Simulation summary

Formula, Space group, System, Functional, Remark, Result, experimental value
Cs5AuO2Te, P4/mmm, -, DFT (r2SCAN), doubtful, directional harmonic mean hole mass ⟨1/mh*⟩⁻¹ 1.948 m0, -
iron chromium sulfide (FeCr2S4), C2/m, pressure: 6 GPa, DFT (PBEsol), -, softest optical mode frequency at q = 0 (negative if unstable) 161.8 cm⁻¹, -
TaMo3Se7Te, P3m1, -, r2SCAN+D3(BJ), -, electronic density of states near the Fermi level (within about 0.4 eV) 0.224 states/eV per atom, -
Ba2Ir, P63mc, -, DFT (PBEsol), -, enthalpy of formation -0.05 eV/atom, -
Pb2MgSnSe4, P2/m, at the lattice parameters of Pb2CdSnSe4, DFT (r2SCAN), -, softest optical mode frequency at q = 0 (negative if unstable) 26.26 cm⁻¹, -
TaTiSi4, Cm, -, PET-MAD-S 1.6 (machine-learned potential), -, volume per atom 15.9 A^3/atom, -
Rb2NaInI2Cl2, P2/m, -, hybrid DFT (HSE06), -, calculated bandgap energy 4.01 eV, -
BeCd2O3, Imm2, -0.8% biaxial strain in the (001) plane, hybrid DFT (HSE06), -, softest optical mode frequency at q = 0 (negative if unstable) 69.87 cm⁻¹, -
La2CuAgGe2, P-6m2, -, r2SCAN+SOC, -, volume per atom 23.2 A^3/atom, -
CaBiAsO6, P312, -, r2SCAN+D3(BJ), -, volume per atom 12.9 A^3/atom, -
Si3O4, P2_1/c, -, MACE-MPA-0 (machine-learned potential), doubtful: it includes the strain energy of another functional's geometry, enthalpy of formation -2.01 eV/atom, -
BiInS3, Cmc21, -, DD-r2SCANH, -, calculated bandgap energy 2.56 eV, "BiInS3 (Pnma): band gap = 1.3 eV (film, 500 nm, optical absorption)"